First-principles data

| Crystal | Symmetry | System | Theory | Remark | Result | experiment |
|---|---|---|---|---|---|---|
| KLiCdO2 | C2/m | - | hybrid DFT (HSE06) | - | length of lattice vector a 11.50 Å; b-axis lattice constant 3.570 Å; c 7.613 Å; theoretical density 4.114 g/cc; mean nearest-neighbour distance 2.168 Å; cell angle beta (conventional cell) 100.4 deg | - |
| C12H11Cl3CoN6 | P-1 | - | r2SCAN+D3(BJ) | doubtful: two programs disagree under rVV10 | length of lattice vector a 6.678 Å | a = 6.717, b = 9.674, c = 12.513 Å (single crystal, 100 K, single-crystal X-ray diffraction, on the paper's own axes) |
| Ba₂IrRhSb₂F₂ | P4̄m2 | - | DFT (r2SCAN) | - | length of lattice vector a 4.405 Å; c 9.403 Å; theoretical density 7.747 g/cc; mean nearest-neighbour distance 2.630 Å | - |
| TiSn₂Pt₂Se₁₀ | P3m1 | - | r2SCAN+rVV10 | - | length of lattice vector a 3.742 Å; c 29.05 Å; theoretical density 6.907 g/cc; mean nearest-neighbour distance 2.603 Å; shortest Sn–X distance (X in the first shell) 2.690 Å; maximum distance from Sn to its first-shell neighbors 2.696 Å | - |
| Tl₃GaAlSb₅ | Imm2 | - | DFT (r2SCAN) | - | length of lattice vector a 4.564 Å; b-axis lattice constant 4.565 Å; c 32.53 Å; theoretical density 6.462 g/cc; mean nearest-neighbour distance 2.770 Å; shortest Ga–X distance (X in the first shell) 2.707 Å | - |
| Hf₂ZrSe₄Te₂ | P3̄m1 | +0.5% biaxial strain in the (0001) plane | r2SCAN+D3(BJ) | - | length of lattice vector a 3.849 Å; c 19.14 Å; theoretical density 6.893 g/cc; mean nearest-neighbour distance 2.723 Å; shortest Se–X distance (X in the first shell) 2.658 Å; maximum distance from Se to its first-shell neighbors 2.704 Å | - |
| Al₆C₃N₂ | R3̄m | - | DFT (r2SCAN) | - | length of lattice vector a 3.253 Å; c 40.22 Å; theoretical density 3.053 g/cc; mean nearest-neighbour distance 1.897 Å; shortest Al–X distance (X in the first shell) 1.814 Å; maximum distance from Al to its first-shell neighbors 2.007 Å | a = 3.248, c = 40.03 Å (X-ray diffraction), density = 3.04 g/cm³ |
| Mg₅Zn | Amm2 | +2% biaxial strain in the (100) plane | DFT (r2SCAN) | - | length of lattice vector a 4.917 Å; b-axis lattice constant 3.233 Å; c 16.18 Å; theoretical density 2.413 g/cc; mean nearest-neighbour distance 3.044 Å; shortest Mg–X distance (X in the first shell) 3.020 Å | - |
| MgCd₂Sn₂Se₅ | R3m | R3m order with 20% unlike pairs | DFT (r2SCAN) | - | length of lattice vector a 4.086 Å; c 50.30 Å; theoretical density 6.037 g/cc; mean nearest-neighbour distance 2.870 Å | - |
| Zn₂Ni₁₂CuAg | Cmmm | - | DFT (PBEsol) | - | length of lattice vector a 6.995 Å; b-axis lattice constant 10.10 Å; c 5.026 Å; theoretical density 9.409 g/cc; mean nearest-neighbour distance 2.437 Å; shortest Ni–X distance (X in the first shell) 2.406 Å | - |
| TiNb₂AlC₃ | R3m | - | DFT (PBEsol) | - | length of lattice vector a 3.118 Å; c 29.13 Å; theoretical density 6.027 g/cc; mean nearest-neighbour distance 2.113 Å | - |
| PbCdSn₄S₆ | P2/m | at 2 GPa | DFT (r2SCAN) | - | length of lattice vector a 7.062 Å; b-axis lattice constant 4.058 Å; c 9.846 Å; theoretical density 5.808 g/cc; mean nearest-neighbour distance 2.804 Å; shortest S–X distance (X in the first shell) 2.753 Å | - |
| CuSnSb₂ | I4̄2d | +1.5% biaxial strain in the (001) plane | DFT (r2SCAN) | - | length of lattice vector a 6.287 Å; c 12.06 Å; theoretical density 5.933 g/cc; mean nearest-neighbour distance 2.615 Å; shortest Sb–X distance (X in the first shell) 2.535 Å; maximum distance from Sb to its first-shell neighbors 2.535 Å | - |
| ordered Sn₀.₅Ge₀.₅Se₀.₅Te₀.₅ | R3̄m | R-3m order with 25% unlike pairs | DFT (r2SCAN) | - | length of lattice vector a 4.237 Å; c 41.55 Å; theoretical density 6.136 g/cc; mean nearest-neighbour distance 2.952 Å | - |
| Ca₃Ga₃Si₂SbO₁₄ | P321 | +3% biaxial strain in the (0001) plane | hybrid DFT (HSE06) | - | length of lattice vector a 8.374 Å; c 4.889 Å; theoretical density 4.091 g/cc; mean nearest-neighbour distance 1.827 Å; shortest Ga–X distance (X in the first shell) 1.836 Å; maximum distance from Ga to its first-shell neighbors 1.870 Å | - |
| RuMnPt₃Ni | P4mm | at 2 GPa | DFT (r2SCAN) | doubtful | length of lattice vector a 2.746 Å; c 11.16 Å; theoretical density 15.78 g/cc; mean nearest-neighbour distance 2.668 Å; average distance from the Ru site to its 12 nearest neighbors 2.733 Å | - |